First-principles data

## BiIn2Pd8 [P4/mmm, no. 123], neutral In_{i} center, 33-atom cell, from the pure elements
r2SCAN meta-GGA results
defect formation energy: 0.18 eV

## F6ThTl2 [P-62m, no. 189], neutral v_{F} center (1-fold site), 27-atom cell
DFT (PBEsol) results
remark: doubtful: the moment doesn't fit the electron count, so bands are partly filled on this k-mesh
net spin magnetic moment per cell: 0.550 μ_B
maximum site-projected spin moment: 0.032 μ_B

## Al3MnNi2, slab model of the (110) surface, about 8 Å thick, with Ga for the outermost Al
DFT-LDA results
net spin moment: 0.46 Bohr magnetons per atom

## Al6CoSi2 [P31m, no. 157]
HSE06 hybrid DFT results
density of states within about 0.4 eV of the Fermi energy: 0.199 states/eV per atom

## cuprous chromite [Cmcm, no. 63], Cd_{Cu} center, 1 in 8
HSE06 hybrid DFT results
remark: doubtful
net spin magnetic moment per cell: 0.500 μ_B
maximum site-projected spin moment: 2.840 μ_B

## WNi3 [Pm-3n], Pt substituting for Ni, 8.33% Pt
r2SCAN+rVV10 results
density of states within about 0.4 eV of the Fermi energy: 0.373 states/eV per atom

## CuIr(010) slab [C2/m, no. 12], 8.0 Å film
DFT (PBEsol) results
density of states within about 0.2 eV of the Fermi energy: 1.041 states/eV per atom

## VWMoRu [F-43m], neutral Mo-on-W antisite, 32-atom cell
LAK results
density of states within about 0.4 eV of the Fermi energy: 0.872 states/eV per atom

## Hf3S2Se8Ti2 [C2/m, no. 12], 2D sheet, 1 layer
r2SCAN+D3(BJ) results
formation enthalpy: -1.42 eV atom⁻¹

## Ag4PdPt3Rh4 [Cm, no. 8]
MACE-MPA-0 (machine-learned potential) results
polycrystalline shear wave velocity: 2.109 km/s
θD^el: 281.1 K

## MgCu2V2O8 [C2/m], Cl substituting for O (next to 2 Cu and 1 V), 1 in 16
DFT-LDA results
remark: not the ground state
density of states within about 0.4 eV of the Fermi energy: 0.164 states/eV per atom
spin polarisation in the vicinity of the Fermi level: -54.18 %
net spin magnetic moment per cell: 2.996 μ_B
maximum site-projected spin moment: 0.518 μ_B

## cadmoselite (cadmium selenide), Ga_{Cd} center, 1 in 18
HSE06 hybrid DFT results
calculated maximum gap around the Fermi energy: 1.351 eV
calculated energy gap between occupied and unoccupied states: 0.000 eV
measured: undoped CdSe (α, P63mc): band gap 1.74 eV (298 K)

## HfMoSe8Sn2, Bi_{Sn} center in a sheet, 1 in 6
r2SCAN meta-GGA results
remark: doubtful: a reported test of magnetic order or of stability may not show what is said of it
workfunction: 5.40 eV

## SnSSe [F-43m]
HSE06 hybrid DFT results
calculated E_gap: 1.48 eV
measured: SnSSe (alloy, P-3m1): band gap 1.59 eV (nanostructure, diffuse reflectance)

## Mg2Ru2Sn, slab model of the (100) surface, about 10 Å thick (on the ordered crystal's own axes), with Ag for the outermost Mg
DFT (PBEsol) results
workfunction: 4.44 eV

## Au8BaNi4 [I4/mmm, no. 139], neutral B_{i} center, 26-atom cell
r2SCAN meta-GGA results
density of states within about 0.4 eV of the Fermi energy: 0.662 states/eV per atom

## Ti2Si3 [Fmmm], Zr substituting for Ti (11-fold site), 1 in 12
r2SCAN+SOC results
density of states within about 0.4 eV of the Fermi energy: 0.320 states/eV per atom

## IrSi3U(100) slab [I4mm, no. 107], 8.2 Å film
PBEsol+D3(BJ) results
remark: doubtful: it includes the strain energy of another functional's geometry
surface energy per unit area: 2.31 J m-2

## Ba2CrMnO14P4 [P1, no. 1]
HSE06 hybrid DFT results
maximum site-projected spin moment: 4.606 μ_B
mixing energy relative to BaCrP2O7 and BaMnP2O7 in the P-1 structure: 1.899 meV per atom

## MgSe3TeZn3(11-20) slab [R3m, no. 160], 10.3 Å film
HISS+SOC results
calculated E_gap: 2.81 eV

## RhPdBi4 [P4/mmm], (101) surface, 7.7 Å film
DFT (PBEsol) results
surface energy per unit area: 0.63 J m-2

## InIr2Ti(110) slab [P4/mmm, no. 123], 6.3 Å film
MACE-MPA-0 (machine-learned potential) results
surface energy per unit area: 1.63 J m-2

## Mg3Ni4Sc(110) slab [P4/mmm, no. 123], 10.9 Å film
r2SCAN+rVV10 results
density of states within about 0.2 eV of the Fermi energy: 0.466 states/eV per atom

## Hf2PSe2 [R-3m, no. 166], Nb_{Hf} center, 1 in 14
r2SCAN+D3(BJ) results
unit-cell edge length a: 3.690 angstrom
lattice parameter c: 27.57 angstrom
average distance from the dopant site to its 6 nearest neighbors: 2.613 angstrom
volumetric strain based on volume per atom: -0.350 %

## C4Ge3Si7 [R3, no. 146]
PET-OMat-S (machine-learned potential) results
formation enthalpy: 0.14 eV atom⁻¹

## MgO4Zn3, slab model of the (100) surface, about 11 Å thick, with Cu for the outermost Zn
HSE06 hybrid DFT results
remark: doubtful
electron affinity: 4.45 eV

## Se4VZr [P21, no. 4]
optB88-vdW results
density of states within about 0.4 eV of the Fermi energy: 0.384 states/eV per atom
spin polarisation in the vicinity of the Fermi level: 68.16 %
maximum site-projected spin moment: 1.239 μ_B

## MgPdRhZn(110) slab [F-43m, no. 216], 8.6 Å film
MVS results
calculated E_gap: 0.00 eV

## LaAl3Ge2 [P63/mmc]
N12 results
density of states within about 0.4 eV of the Fermi energy: 0.460 states/eV per atom

## Co4Ir2TaTi [Pmm2, no. 25], neutral v_{Co} center (site 2 of 4), 32-atom cell
DFT (PBEsol) results
density of states within about 0.4 eV of the Fermi energy: 1.089 states/eV per atom
spin polarisation in the vicinity of the Fermi level: -1.05 %
net spin magnetic moment per cell: 0.354 μ_B
maximum site-projected spin moment: 0.044 μ_B

## vanadium diselenide, I_{Se} center in a sheet, 7.14% I
HLE16 results
net spin magnetic moment per cell: 8 μ_B
maximum site-projected spin moment: 2.318 μ_B

## Ga5Ti5Zn2 [C2/m, no. 12], neutral v_{Zn} center, 36-atom cell
r2SCAN meta-GGA results
density of states within about 0.4 eV of the Fermi energy: 0.603 states/eV per atom